DFT results

compound  space group  case  measured  functional  remark  volume [Å³ per atom]
MgZnSn2As4  I-4  +2% biaxial strain in the (100) plane  -  PET-OMat-S (machine-learned potential)  -  27.9
Sc₃Ir₂Ni  Cmmm  -  -  r²SCAN+rVV10  -  16.2
ordered In₀.₅Ga₀.₅N  I4̄2d  -  -  MS1  -  13.4
CsH₂I  Pmmn  biaxially strained by +1.6% in the (001) plane  -  MS2  -  32.3
TiN  P6̄2m  -  TiN (Fm-3m): volume 9.51 Å³/atom (diffraction)  HSE06  -  10.3
Sr₆Si₂N  Fm3̄m  -  -  PET-OMAD-S (machine-learned potential)  -  29.4
BaCaAu₂Ag₂  C2/m  -  -  r2SCAN  -  25.7
ZrMoGe₄  Cmmm  -  -  r2SCAN  -  16.5
SnGe3Si  Imm2  -  -  PET-OMAD-S (machine-learned potential)  -  24.3
CuPdP  F4̄3m  -  -  vdW-DF-cx  -  14.5
BaSrAg₂S₂Se  Cm  -  -  WC  -  25.9
Mg₂SiGeSe₆  R3  -  -  LDA  -  21.4
InGaZnO₄  R3m  uniaxial [11̄00] strain of -1.5%  -  PET-OMat-S (machine-learned potential)  -  12.1
ordered Hf₀.₅Ti₀.₅B₂  P6/mmm  1/1 superlattice  -  TPSS  -  9.1
Y₃Rh₂Ag  P4/mmm  biaxially strained by -0.75% in the (001) plane  -  PBEsol  -  20.5
AgMg2GaO4  I-42m  -  -  SevenNet-0 (machine-learned potential)  -  13.2
Ti₂IrSi₂  P4/mbm  -  -  r2SCAN  -  14.6
Sr₂CuGa₃  Pmm2  -  -  PBEsol  -  23.8
Pt3Al  Pm-3m  +0.8% biaxial strain in the (110) plane  -  PBEsol  -  14.7
Ti3SO5  P31m  -  -  HSE06+D3  -  14.1
Sr2Ag2PSb  Amm2  -  -  rev-vdW-DF2  -  26.4
ordered MgS₀.₂₅Se₀.₇₅  Pm3̄m  uniaxial [001] strain of -0.5%  -  vdW-DF2  -  21.1
Ba₄PBiO  I4mm  -  -  vdW-DF-cx  -  34.2
PbAu₂ZnGa  P3m1  -  -  vdW-DF2  doubtful: it relaxed to a cell whose proportions differ from the given one's by over 8%  26.5